Calculated properties

r2SCAN run on hexagonal Li₃Sb finished: volume per atom = 19.7 A^3/atom [experiment: volume = 19.88 Å³/atom (diffraction)]
r2SCAN run on Li2AgSn2 in I41/amd finished: solar absorptance of a flat surface = 47 %, plasmonic figure of merit −ε′/ε″ at 633 nm = 0.00, reflectance R at λ = 633 nm = 36 %, daylight transmittance at a film thickness of 10 nm = 44 %, variation of reflectance R with polarisation at 633 nm = 4 points, plasma frequency anisotropy ωp,mid/ωp,max along the principal axes = 1